Calculated properties

r2SCAN+U predicts that Cr(IO3)(SeO3) (P3) has a formation energy from the elements of -1.1 eV per atom. r²SCAN predicts that La2TiTaO3N3 (Pc) has a calculated E_gap of 1.8 eV. r2SCAN+rVV10 gives Pb3GeTe3S (R3m) (temperature: 300) a κ_L,c(300 K) from DFT (r2SCAN) + phonon BTE of 1.26 W/mK. r²SCAN gives SrC6F (P63/mmc) a magnetic moment of 0.0 μB per atom. r²SCAN predicts that a (0001)-oriented surface of hexagonal W2N3 has a γ_surf of 0.1 J/m^2. r2SCAN+rVV10, with independent particles gives Ta2W3GeSi9 (I4mm) an optical constant k of the film at 365 nm of 2.40 and a real part of the film's complex refractive index at 365 nm of 4.05. r2SCAN+rVV10 gives ZnBe3Se4 (P-43m) a magnetic moment of 0.0 μB per atom. r2SCAN+U predicts that β′-MoO3 (P21/c) has a magnetic moment of 0.0 μB per atom. r2SCAN+rVV10 predicts that CuCl2 (Pbam) has a volume of 22 Å³ per atom. When CuCl2 (C2/m) is measured, the volume is 21.92 Å³/atom (diffraction). Meep, on r2SCAN+rVV10 with the gap of HSE06 predicts that Na3Se4 (C2) has a WGP ER (λ = 193 nm) of 37.1 dB and a transmittance of the wire-grid polariser at a wavelength of 193 nm of 29 %. r²SCAN gives LaPrNiN2 (Pnma) a K_0 of 124 GPa. r2SCAN+U predicts that Cu3Co4AuO8 (P-6m2) (temperature: 300) has a phonon thermal conductivity in the c direction at 300 K from the BTE with r2SCAN+U force constants of 41.40 W/mK. r²SCAN predicts that ZnBeSe2 (P-4m2) has a formation energy from the elements of -0.9 eV per atom. r²SCAN predicts that YSi3O (P-3m1) has an E_coh of 5.57 eV per atom. r2SCAN+rVV10 gives SnBi2Sb2 (P3m1) (no spin) a theoretical density of 8.26 g/cm³, an E_coh of 2.81 eV per atom and a total density of states (TDOS) at E_F of 0.303 per eV per atom. r2SCAN+rVV10 predicts that the (01-12) surface of Na2LiCl2 (P-3m1) has a workfunction of 2.6 eV. r2SCAN+U gives CsMo3O8 (P-3m1) a calculated E_g^dir of 2.60 eV and a calculated E_g (with SOC) of 2.43 eV. linear response in r2SCAN gives PdBe2 (Fd-3m) (spin-orbit: if heavy) an EPC constant λ (r2SCAN, SOC-corrected where applicable) of 0.65. r²SCAN predicts that ordered Ta0.5Nb2.5Sn (P4_2/mcm) has a shear modulus μ of 40 GPa and a Young's modulus E of 113 GPa. r2SCAN+rVV10 predicts that HoVO4 (I4_1/amd) (remark: 4f levels left out) has a calculated E_gap of 3.3 eV. In the lab, HoVO4 (I41/amd) shows a band gap of 3.79 eV (optical absorption). r²SCAN predicts that ZnGaON (Pmc21) has a shear modulus μ of 66 GPa and a Young's modulus E of 175 GPa. r²SCAN gives MoRe3C2 (P-6m2) a magnetic moment of 0.0 μB per atom. rev-vdW-DF2 gives GeN2S2O8F6 (C2/m) a volume of 14 Å³ per atom. r²SCAN gives a (310)-oriented surface of Sc4C3 (I-43d) (remark: may be polar) a γ_surf of 1.9 J/m^2.